{"formula": "Ga2AlNP2", "sg": "Imm2", "case": "at 4 GPa", "xc": "AK13", "calculated band-gap energy [eV]": 1.2}
{"formula": "B2NAs", "sg": "P-4m2, tetragonal", "case": "-0.8% [001] uniaxial strain", "xc": "DFT (r2SCAN)", "lowest optical-branch frequency at the BZ center (negative for an imaginary mode) [cm^-1]": 322.6}
{"formula": "Ta2MoRh intermetallic", "sg": "P4/mmm, tetragonal", "xc": "optB88-vdW", "remark": "doubtful: it includes the strain energy of another functional's geometry", "ΔHf [eV/atom]": -0.3}
{"formula": "calcium beryllium silicide CaBeSi", "sg": "F-43m, cubic", "xc": "PBEsol+D3(BJ)+SOC", "average electron effective mass [mₑ]": 0.37}
{"formula": "In2Al2PSb3", "sg": "R3m", "xc": "MACE-MPA-0 (machine-learned potential)", "V/N [Å^3/atom]": 30}
{"formula": "tantalum niobium carbide TaNb2C2", "sg": "Immm, orthorhombic", "xc": "DFT (PBEsol)", "calculated band-gap energy [eV]": 0.0}
{"formula": "BaHfSb2", "sg": "R-3m", "xc": "DFT (LDA)", "calculated band-gap energy [eV]": 0.0}
{"formula": "SiO2", "sg": "I-4, tetragonal", "xc": "DFT (PBEsol)", "lowest optical-branch frequency at the BZ center (negative for an imaginary mode) [cm^-1]": 12.17, "mean clamped-ion dielectric constant": 2.150, "orientationally averaged refractive index in the long-wavelength limit": 1.466, "double refraction (ne − no)": 0.002, "observed": "SiO2 (amorphous): electronic permittivity = 2.13 (293 K, square of refractive index); SiO2 (quartz, P3121): refractive index = 1.555 (average index), size of the birefringence = 0.00911 (single crystal, at 589 nm)"}
{"formula": "indium scandium oxide InScO2", "sg": "R-3m, rhombohedral", "xc": "DFT (PBEsol)", "remark": "without LO-TO splitting", "maximum zone-center phonon frequency (no LO-TO splitting) [cm^-1]": 598}
{"formula": "LaSc2Ga3 intermetallic", "sg": "P4/mmm, tetragonal", "case": "+1.6% biaxial strain parallel to (001), zero out-of-plane strain", "xc": "HISS", "DOS within ~0.2 eV of EF [states/eV per atom]": 0.378, "strain-induced change in total energy [meV per atom]": 5.535, "average in-plane normal stress (+ tensile, − compressive) [GPa]": 2.453}
{"formula": "n = 2 Ruddlesden–Popper Sr3Ti2O7", "xc": "SevenNet-0+D3(BJ) (machine-learned potential)", "V/N [Å^3/atom]": 13, "observed": "volume = 12.92 Å³/atom (diffraction)"}
{"formula": "LaCu2AsP", "sg": "I4mm, tetragonal", "xc": "HSE12s+SOC", "DOS within ~0.2 eV of EF [states/eV per atom]": 0.278}
{"formula": "rubidium sodium bismuth bromide RbNa2BiBr6", "sg": "R3, rhombohedral", "xc": "DFT (PBEsol)", "remark": "without LO-TO splitting", "maximum zone-center phonon frequency (no LO-TO splitting) [cm^-1]": 165}
{"formula": "monoclinic KO3Cl", "sg": "P2_1/m, monoclinic", "xc": "PBE0-1/3", "calculated band-gap energy [eV]": 9.1, "observed": "band gap = 8.0 eV (reflection and photoemission yield spectra)"}
{"formula": "Nb6CuAg3 intermetallic", "sg": "Amm2, orthorhombic", "xc": "PET-OMat-S (machine-learned potential)", "ΔHf [eV/atom]": 0.1}
{"formula": "VMo3Cu4Al4 intermetallic", "sg": "I4mm, tetragonal", "xc": "hybrid DFT (HSE06)", "DOS within ~0.4 eV of EF [states/eV per atom]": 0.319}